DFT results

Crystal  Symmetry  Method  Computed widest gap near the Fermi level [eV]  Computed gap between filled and empty levels [eV]  expt.
stishovite (SiO2)  P4_2/mnm, tetragonal  DFT (PBEsol)  5.318  5.318  optical gap 8.75 eV (single crystal, 290 K, optical absorption threshold)